Computed values

RbMnSe2 (space group I-4m2) by DFT-PBEsol -> length of lattice vector a 3.936 Å, lattice constant c 13.86 Å, volumetric mass density 4.615 g/cm^3, mean nearest-neighbour distance 2.670 Å, smallest interatomic separation 2.399 Å
monoclinic SnGeSb4Te8 (space group No. 6) by rVV10 -> mean interlayer distance 14.09 Å
cubic CrLiK2F6 (space group No. 225), Zn at the Cr position (ZnCr), 1/4 substitution by OFR2 (remark: doubtful: it includes the strain energy of another functional's geometry) -> energy of substitution 3.02 eV
monoclinic K2Se5 (space group No. 12), neutral Se vacancy (VSe) (5-fold site), supercell size: 28 atoms, chemical potential limit: K-rich by DFT-PBEsol -> formation energy E_f -0.18 eV
tetragonal GaIn4As5 (space group No. 82) by DFT-PBEsol -> Voigt–Reuss–Hill shear modulus 28.74 GPa, VRH Young's modulus 74.00 GPa, single-crystal elastic constant C11 90.06 GPa, single-crystal elastic constant C12 38.39 GPa, single-crystal elastic constant C13 45.31 GPa, single-crystal elastic constant C33 83.66 GPa
tetragonal Cu6AgPt (space group No. 123), neutral Cu vacancy (VCu) (next to 4 Ag and 8 Cu), 32 atoms per supercell by MS0 -> density of states N(E) averaged over approximately EF ± 0.4 eV 0.309 states/eV per atom
monoclinic Al4Ga6As3NP6 (space group No. 5) by DFT-r2SCAN -> formation energy from the elements -0.56 eV/atom
orthorhombic In2Pd5Ge (space group No. 55) by DFT-PBEsol -> calculated band gap Eg 0.00 eV
Ga5AlN5As (space group P3), In substituting for Ga (site 3 of 3), 6.67% In by TASK -> energy at which optical absorption first reaches 10 per micrometre 4.052 eV, R(589 nm) 18.06 %, refractive index at a wavelength of 589 nm 2.478, k at 589 nm 0.000, refractive index at a wavelength of 193 nm 2.657, k at 193 nm 1.233
cubic CuBC4N4 (space group No. 215), Sn at the B position (SnB), 1/4 substitution by DFT-PBEsol -> calculated maximum gap around the Fermi energy 2.667 eV, calculated ε(lowest unoccupied) − ε(highest occupied) 0.000 eV
tetragonal CuAg7(1 1 0) surface (space group No. 123), film thickness 6.1 Å by DFT-PBEsol (remark: doubtful) -> density of states N(E) averaged over approximately EF ± 0.2 eV 0.335 states/eV per atom
YIrSi (space group Pnma), Hf substituting for Y, 12.5% Hf by HISS -> density of states N(E) averaged over approximately EF ± 0.4 eV 0.206 states/eV per atom
rhombohedral AgPd4 (space group No. 166), neutral Ag vacancy (VAg), supercell size: 35 atoms, chemical potential limit: Pd-rich by AM05 (remark: doubtful: it includes the strain energy of another functional's geometry) -> formation energy E_f 1.49 eV
monoclinic Pb4S3Se(1 0 0) surface (space group No. 11), film thickness 7.9 Å by N12-SX -> calculated minimum direct band gap 1.930 eV
monoclinic ScSb5Se3Te6 (space group No. 8) by DFT (LDA) -> electron effective mass m* 0.25 m_e
monoclinic Mo3WS2Te6 (space group No. 8), neutral S vacancy (VS) (next to 3 Mo), 24-atom host supercell, chemical potentials taken from the elemental phases by DFT-HSE06 (remark: doubtful: it includes the strain energy of another functional's geometry) -> formation energy E_f 3.53 eV
Ti2PdZn (space group F-43m), Mn substituting for Ti (next to 4 Pd and 4 Ti), 1 in 16 by DFT-r2SCAN -> length of lattice vector a 6.254 Å, average nearest-neighbor distance at the 8-coordinate dopant site 2.679 Å, relative change in volume per atom -0.363 %
orthorhombic AuCuRb2I4Br2 (space group No. 69) by DFT-HSE06 -> mean atomic volume 39.2 Å³/atom
rhombohedral Fe8VHf3 (space group No. 160), neutral vanadium on the Hf site (next to 12 Fe, 1 Hf and 3 V), 36-atom host supercell, chemical potentials taken from the elemental phases by PET-OMat-S (machine-learned potential) -> formation energy E_f 0.86 eV
GdGa2 (space group P6/mmm), (11-20) surface, 6.3 Å film by PBEsol+SOC -> calculated band gap Eg 0.00 eV
monoclinic Al9Ni2 (space group No. 14), Hg at the Al position (HgAl) (site 5 of 5), 1/36 substitution by DFT-HSE06 -> energy of substitution 0.74 eV
orthorhombic WBa2O5 (space group No. 62), vanadium at the W position, 1/4 substitution by M05-2X (remark: doubtful) -> calculated maximum gap around the Fermi energy 4.391 eV; vs measured: undoped WBa2O5 (Pnma): band gap 3.9 eV (powder, UV-vis diffuse reflectance)
hexagonal AlGaSc (space group No. 187), Ta at the Sc position (TaSc), 1/12 substitution by SOGGA (remark: doubtful) -> energy of substitution 1.64 eV
Sc2Ti2CBi2 (space group I4/mmm) by PET-MAD-S 1.6 (machine-learned potential) -> lowest optical-branch frequency at the BZ center (negative for an imaginary mode) 58.46 cm-1
Sc2SbTe (space group P4/mmm), (110) surface, 8.7 Å film by DFT (LDA) (remark: doubtful) -> density of states N(E) averaged over approximately EF ± 0.2 eV 0.484 states/eV per atom
RhAsTe (space group Pca21) by PET-OMAD-S+D3(BJ) (machine-learned potential) -> mean atomic volume 18.9 Å³/atom
monoclinic CdTlNaTe2 (space group No. 12), neutral Tl vacancy (VTl), 30 atoms per supercell by r2SCAN+SOC -> calculated maximum gap around the Fermi energy 1.306 eV, calculated ε(lowest unoccupied) − ε(highest occupied) 0.000 eV
tetragonal Cs4TeHI(1 0 0) surface (space group No. 107), film thickness 14.1 Å by WC -> EA 0.82 eV
rhombohedral In2Ti2N (space group No. 166), neutral interstitial N (N(i)), 35 atoms per supercell by r2SCAN+D3(BJ)-ATM -> density of states N(E) averaged over approximately EF ± 0.4 eV 0.457 states/eV per atom
β-BiCsS2(0 0 1) surface, film thickness 10.8 Å by CHGNet 0.3.0+D3(BJ) (machine-learned potential) -> surface energy per unit area 0.33 J/m²
rhombohedral Ga2SeS (space group No. 160), isolated sheet, 2 layers thick by r2SCAN+D3(BJ) (remark: doubtful) -> ionization potential (IP) 5.72 eV
tetragonal FeCa4O5(1 1 0) surface (space group No. 87), film thickness 10.4 Å by PBEsol+U -> ionization potential (IP) 2.27 eV